formula & space group & system & functional & remark & result & observed \\
\hline
molybdenum & - & - & r²SCAN & - & volume 15.6 Å³ per atom & volume 15.59 Å³/atom (diffraction) \\
GeSi$_3$C$_3$Sn & P3m1, no. 156 & - & DFT-LDA & - & lattice constant a 3.349 Å; lattice constant c 11.33 Å & - \\
WMoN & Imma, no. 74 & (110) surface plane, 7.4 Å thin film & GGA-PBEsol & - & surface energy 3.03 J/m² & - \\
Sb$_2$SeSI$_2$ & Pmc2$_1$, no. 26 & - & PBE+D3(BJ) & - & density 5.643 g/cm³; mean distance to the nearest neighbour 2.765 Å; lattice constant a 4.082 Å; lattice constant b 10.27 Å; lattice constant c 8.543 Å; mean distance from Se to its 3 nearest neighbours 2.738 Å & - \\
NaAlSi & P4/nmm, no. 129 & (100) surface plane, 12.3 Å thin film & GGA-PBEsol & - & surface energy 0.68 J/m² & - \\
hexagonal Mn3Sn & P63/mmc & Ga substituting for Sn, 1 in 6 & r²SCAN & - & lattice constant a 5.726 Å; lattice constant c 4.586 Å; mean distance from the doped site to its 12 nearest neighbours 2.807 Å; change in volume per atom -2.000 % & - \\
Ge2BiSbTe5 & Cm & (010) surface, 12.1 Å film & DFT-LDA & doubtful: it includes the strain energy of another functional's geometry & surface energy 0.27 J/m² & - \\
GeSb$_2$Se$_4$ & R3m, no. 160 & - & DFT-LDA & - & bulk modulus 49 GPa & - \\